Q: What does r2SCAN give for B2Sc3N5 (R3m)?
A: The volume is 11.1 Å³ per atom.

Q: What does MEAM (force field) give for L12 MnNi3 (-1% [001] uniaxial strain)?
A: The volume is 11.3 Å³ per atom.
When unstrained MnNi3 (Pm-3m) is measured, the volume is 11.60 Å³/atom (diffraction).

Q: What does SOGGA give for CaZrIr2 (P4/mmm) (-1.5% (001) biaxial strain)?
A: The volume is 17.9 Å³ per atom.

Q: What does HSE06 give for SrHfPd2 (P4/mmm)?
A: The volume is 22.0 Å³ per atom.